Computed values

compound  symmetry  system  functional  volume [Å³ per atom]  expt.
rhombohedral perovskite KNbO₃  -  at 2 GPa  optB88-vdW  13  KNbO3 (P4mm) at ambient pressure: volume 12.98 Å³/atom (diffraction)
K₄TeSe  P4/mmm, No. 123  -  LDA  38  -
Mg₃ZnO₄  I4/mmm, No. 139  +1.2% biaxial strain in the (001) plane  rigid-ion Morse (force field)  10  -
ScInAlN₃  P3m1, No. 156  -  PBE  11  -
TiN  -  -1% uniaxial strain along [111]  GFN1-xTB (tight binding)  9  unstrained TiN (Fm-3m): volume 9.51 Å³/atom (diffraction)
BeZnS₂  P3m1, No. 156  -  WC  17  -
RuO₂  P4₂/mnm, No. 136  +1.5% uniaxial strain along [110]  GFN1-xTB (tight binding)  11  unstrained RuO2 (P42/mnm): volume 10.46 Å³/atom (diffraction)
YCo₂Si₂  I4/mmm, No. 139  -  LDA  14  -
α-Sn  Fd-3m  +1.2% biaxial strain in the (111) plane  r2SCAN+rVV10  35  unstrained Sn (Fd-3m): volume 34.19 Å³/atom (diffraction)
LaAuGe  P63mc  -1.5% biaxial strain in the (0001) plane  PBE  24  unstrained LaAuGe (P63mc): volume 23.45 Å³/atom (diffraction)
B2 LuMg  -  -  PBE  26  volume 25.89 Å³/atom (diffraction)
AlSb  -  -  PBE  30  volume 28.86 Å³/atom (diffraction)
HfTi₃N₄  P4/mmm, No. 123  -  r2SCAN  10  -
rock-salt YS  -  -  PBE  21  volume 20.65 Å³/atom (diffraction)
GeSiC₂  P-4m2, No. 115  +1% uniaxial strain along [001]  PBEsol  11  -
rock-salt CaO  Fm-3m  -  PET-MAD-S 1.6+D3(BJ) (machine-learned potential)  14  volume 13.95 Å³/atom (298 K, diffraction)